Simulation summary

We ran r2SCAN meta-GGA on Ba2Sr3BiCuTi5O18 (space group No. 143) and found that its atomic volume is 12.3 A^3/atom.

We ran r2SCAN meta-GGA on LaY5W4Sb2O24 (space group No. 3) and found that its shear modulus of elasticity is 58 GPa and its elastic modulus is 151 GPa.

We ran r2SCAN+rVV10 on Ba5Sb4Te3 (space group P-3m1) and found that its net magnetization is 0.00 μB per atom.

When CuNbO3 (space group C2/m) is calculated with r2SCAN meta-GGA, the formation enthalpy is -2.15 eV atom⁻¹.

When Tl5Te3 (space group No. 140) is calculated with r2SCAN+rVV10, the atomic volume is 31.7 A^3/atom. When it is measured, the volume is 31.44 Å³/atom (diffraction).

We ran r2SCAN meta-GGA on the rhodium germanide(101) surface (space group No. 62) and found that its surface energy γ is 1.56 J m⁻².

When the Fe3Ni(010) surface (space group No. 65) is calculated with r2SCAN meta-GGA, the surface energy γ is 2.40 J m⁻².

We ran the study of doping limits (r2SCAN+rVV10, against HSE06's band edges) on TbMgAlTe4 (space group Pnma) and found that its p-type Fermi level limit above Ev is 0.61 eV, its n-type pinning energy below the CBM is 0.58 eV and its doping limit (lesser of n-type and p-type) is 0.58 eV.

We ran r2SCAN+rVV10 on the Sc6Ge5Se18(0001) surface (space group No. 164) and found that its surface energy γ is 0.15 J m⁻².

When the (11-22) surface of Zr3V2Si3C (space group P63/mcm) is calculated with DFT (PBEsol), the E_vac − EF is 3.76 eV.

When LuPSe (space group No. 62) is calculated with r2SCAN meta-GGA, the shear modulus of elasticity is 57 GPa and the elastic modulus is 139 GPa.

When BeZn2Si3As6 (space group No. 5) is calculated with HSE06 hybrid DFT, the calculated energy band gap is 1.75 eV.

We ran r2SCAN meta-GGA on W2AlB2 (space group No. 119) and found that its formation enthalpy is -0.33 eV atom⁻¹.

We ran r2SCAN+D4 on Bi17Se4 (space group R-3m) and found that its formation enthalpy is -0.11 eV atom⁻¹.

When the Zr19Te20(10-1) surface (space group No. 6) is calculated with r2SCAN meta-GGA, the surface energy γ is 1.04 J m⁻².

We ran DFT (PBEsol) on the TaZnGa2(001) surface (space group No. 65) and found that its E_vac − EF is 3.70 eV.